First-principles data

tetragonal La9InAl2 (space group P4/mmm)
functional: r2SCAN meta-GGA
formation energy: -0.28 eV/atom

cubic WNi4Ru (space group F-43m)
functional: r2SCAN meta-GGA
colour CIELAB (L*): 85
colour CIELAB (a*): 1
colour CIELAB (b*): 2
colour CIELAB (C*): 2

tetragonal LaMnPdSi2 (space group I-4m2)
functional: r2SCAN meta-GGA
unscreened plasma energy of free electrons: 3.81 eV
least unscreened plasma energy over polarisations: 3.53 eV
lowest plasmon: 14.58 eV
sunlight absorbed by an opaque piece: 51 %
daylight through a 10 nm film: 24 %
width of hyperbolic range: 0.00 eV

triclinic NbS2Br2 (space group P-1)
functional: r2SCAN+rVV10
electrons per atom (filled shells, Nb 4d): 3.9
electrons per atom (filled shells, S 3p): 4.1
band centre from the valence band top (filled shells, S 3p): -4.08 eV
electrons per atom (filled shells, Br 4p): 5.3
band centre from the valence band top (filled shells, Br 4p): -2.86 eV

tetragonal NdCrAsO (space group P4/nmm)
functional: r2SCAN meta-GGA
colour CIELAB (L*): 57
colour CIELAB (a*): 4
colour CIELAB (b*): -5
colour CIELAB (C*): 7

rhombohedral BaPt2Al (space group R-3m)
functional: r2SCAN meta-GGA
reflectance (450 nm): 49 %
reflectance (550 nm): 52 %
reflectance (633 nm): 56 %
reflectance (650 nm): 56 %

monoclinic NaTcBr5 (space group C2/c)
functional: r2SCAN+rVV10
hole mass (along [10−1]): 0.91 m_e
hole mass (along b): 1.2 m_e
hole mass (at 8° from [101]): 8.1 m_e

cubic CuSb2S4 (space group Fd-3m)
functional: r2SCAN meta-GGA
states at the Fermi level: 0.31 per eV per atom

Zn2In2Bi (space group P4/mbm)
functional: r2SCAN meta-GGA
absorption of a small sphere in water (400 to 700 nm): 6.4 μm²/μm³
absorption of a small sphere in water (700 to 1350 nm): 1.5 μm²/μm³

Ba3Cu4Si4 (space group C2/m)
functional: r2SCAN meta-GGA
absorption of a small sphere in water (400 to 700 nm): 23 μm²/μm³
absorption of a small sphere in water (700 to 1350 nm): 7.2 μm²/μm³

trigonal TbAl2Ge2 (space group P-3m1)
functional: r2SCAN meta-GGA
volume: 20.7 Å³/atom
measured: volume 20.72 Å³/atom (diffraction)

tetragonal Y2ZnGa8 (space group P4/mmm)
functional: r2SCAN meta-GGA
interband ε2 (0.5 eV): 146
interband ε2 (0.75 eV): 70
interband ε2 (1 eV): 54
interband ε2 (1.25 eV): 45
interband ε2 (1.5 eV): 37
interband ε2 (2 eV): 32

monoclinic K2RhF8 (space group C2/m)
functional: HSE06 hybrid DFT
calculated band gap: 2.16 eV

monoclinic Ca3ThZr2N6 (space group C2/m)
functional: HSE06 hybrid DFT
calculated least direct gap: 1.94 eV
calculated band gap with spin-orbit coupling: 1.75 eV
calculated least direct gap with spin-orbit coupling: 1.82 eV

triclinic CoNb2S6 (space group P-1)
functional: r2SCAN+rVV10
magnetic moment: 0.00 μB/atom

LaPdCd (space group P-62m)
functional: r2SCAN meta-GGA
field gradient Vzz (La): 3.22 ×10²¹ V/m²
field gradient's asymmetry (La): 0.06
quadrupole coupling size (La): 16.0 MHz
highest NQR line (La): 3.44 MHz
field gradient Vzz (Cd): -2.29 ×10²¹ V/m²
field gradient's asymmetry (Cd): 0.94

tetragonal Ti3Co2Al (space group P4/mmm)
functional: r2SCAN meta-GGA
unscreened plasma energy of free electrons: 2.73 eV
least unscreened plasma energy over polarisations: 2.49 eV
lowest plasmon: 15.92 eV
sunlight absorbed by an opaque piece: 46 %
daylight through a 10 nm film: 19 %
width of hyperbolic range: 0.00 eV

rhombohedral La2MgZrO6 (space group R-3)
functional: r2SCAN meta-GGA
nearest neighbours (Mg–O): 2.08 Å
nearest neighbours (Zr–O): 2.08 Å
nearest neighbours (La–O): 2.37 Å

cubic CrMnIrGe (space group F-43m)
functional: r2SCAN meta-GGA
mean Bader basin volume (Cr): 10.9 Å³
mean Bader basin volume (Mn): 10.4 Å³
mean Bader basin volume (Ir): 19.7 Å³
mean Bader basin volume (Ge): 13.8 Å³

trigonal La2IrPd3In2 (space group P3m1)
functional: r2SCAN meta-GGA
states at the Fermi level per eV per atom of its element (La 5d): 0.56
states at the Fermi level per eV per atom of its element (La 4f): 0.057
states at the Fermi level per eV per atom of its element (Ir 5d): 0.34
states at the Fermi level per eV per atom of its element (Pd 4d): 0.15
states at the Fermi level per eV per atom of its element (In 5s): 0.048
states at the Fermi level per eV per atom of its element (In 5p): 0.48

tetragonal Ba2Pd3AuBi4 (space group P-4m2)
functional: r2SCAN+rVV10
formation energy: -0.67 eV/atom

Tl3Bi2MnSe6 (space group C2/m)
functional: r2SCAN+rVV10
states at the Fermi level: 0.31 per eV per atom

trigonal Rb3NaCo2Cl8 (space group P-3m1)
functional: r2SCAN+U+rVV10
formation energy: -1.71 eV/atom

orthorhombic Be3WN4 (space group Pmn21)
functional: r2SCAN meta-GGA
volume: 8.9 Å³/atom